[PET-OMat-S (machine-learned potential)] L12 Pt3Ni in Pm-3m, #221: highest zone-centre vibration of the computed cell = 218.2 cm⁻¹
[r2SCAN+D3(BJ)] BSF in P3m1, #156: volume = 13.5 Å³/atom
[r2SCAN] RuIr2CuAl4 in P4mm, #99: volume = 13.2 Å³/atom
[AM05] thortveitite-type Sc2Ge2O7 in C2/m: calculated band gap = 4.50 eV
[PBEsol] LaAuZnGa2 in I-4m2, #119, on the lattice of LaCuZnGa2: resistivity times mean free path, ρλ (along c) = 11.09 10⁻¹⁶ Ω m²
[PBEsol] sodium monouranate in I4/mmm, #139: energy of formation = -2.55 eV/atom; vs measured: Na2UO4 (β): formation enthalpy -1884.6 kJ/mol (298.15 K, solution calorimetry)
[r2SCAN] BaMgIn3 in I-4m2, #119, +0.5% biaxial strain in the (001) plane: volume = 29.7 Å³/atom
[r2SCAN+D3(BJ)-ATM+SOC] InScGaAl2N5 in Cm, #8 (remark: doubtful: it includes the strain energy of another functional's geometry): energy of mixing from InGa2Al2N5 and InSc2Al2N5 in the Imm2 structure = 12.82 meV/atom
[HSE06] indium antimonide in Cmcm, #63, +1.2% biaxial strain in the (010) plane: volume = 28.4 Å³/atom; vs measured: unstrained InSb (F-43m): volume 33.98 Å³/atom (diffraction)
[PBEsol] Cd4HgS4Te in I-4m2, #119: bulk modulus = 56 GPa
[r2SCAN] LiSb3O4Br2 in Amm2, #38: volume = 17.6 Å³/atom
[AM05] cadmium tin nitride in R-3m, #166: volume = 12.7 Å³/atom
[r2SCAN] TaNbVSi6 in P2: mean distance from the V site to its 10 nearest neighbours = 2.641 Å
[PBEsol] NaMg2AlSe4 in I-42m: static permittivity = 7.4
[LDA] ordered AlP0.75Sb0.25 in Amm2, #38: volume = 21.9 Å³/atom
[PBEsol] Au2AgGa in I4/mmm: density of states within about 0.2 eV of the Fermi level = 0.337 states/eV per atom, mean Fermi velocity = 9.489 10⁵ m/s